CsCl-type ScAu: theory against experiment

Band gap
- calculated, r2SCAN+rVV10: 0.00 eV
- calculated, rSCAN: 0.00 eV
- calculated, HSEsol: 0.00 eV
- calculated, r2SCAN: 0.00 eV
- calculated, SCAN: 0.00 eV
- calculated, LDA: 0.00 eV
- calculated, PBEsol: 0.00 eV
- calculated, AM05: 0.00 eV
- calculated, OFR2: 0.00 eV
- calculated, HSE06: 0.00 eV
- calculated, r2SCAN+SOC: 0.00 eV
- calculated, LDA+SOC: 0.00 eV
- calculated, PBE: 0.00 eV
- calculated, WC: 0.00 eV
- expt.: 0 eV (CsCl type, a metal, no gap)

Lattice constant a
- calculated, LDA: 3.32 Å
- calculated, r2SCAN+D4: 3.372 Å
- calculated, SCAN: 3.354 Å
- calculated, optB88-vdW: 3.391 Å
- calculated, optB86b-vdW: 3.373 Å
- calculated, r2SCAN0: 3.38 Å
- calculated, AM05: 3.356 Å
- calculated, BEEF-vdW: 3.425 Å
- calculated, PBEsol: 3.356 Å
- calculated, r2SCAN: 3.384 Å
- calculated, LAK: 3.426 Å
- calculated, HSE06: 3.391 Å
- calculated, PBE0: 3.392 Å
- calculated, PBE: 3.405 Å
- expt.: 3.369 Å (experimental lattice constant quoted from earlier work)

Formation energy
- calculated, B3LYP: -0.895 eV/atom
- calculated, PBE: -0.816 eV/atom
- calculated, PBEsol: -0.828 eV/atom
- calculated, rVV10: -0.803 eV/atom
- calculated, PET-MAD (a learned potential that was trained on r2SCAN), at its own relaxed structure and not DFT's: -0.851 eV/atom
- calculated, r2SCAN: -0.856 eV/atom
- calculated, SCAN: -1.069 eV/atom
- calculated, PET-OMATPES (a learned potential that was trained on r2SCAN), at its own relaxed structure and not DFT's: -0.862 eV/atom
- calculated, HSE06, corrected for spin-orbit coupling: -0.857 eV/atom
- calculated, HSE06: -0.825 eV/atom
- calculated, AM05: -0.796 eV/atom
- calculated, PBE0: -0.808 eV/atom
- calculated, LDA: -0.857 eV/atom
- calculated, rev-vdW-DF2: -0.847 eV/atom
- expt.: -152 kJ/mol, or -0.789 eV/atom (formation enthalpy)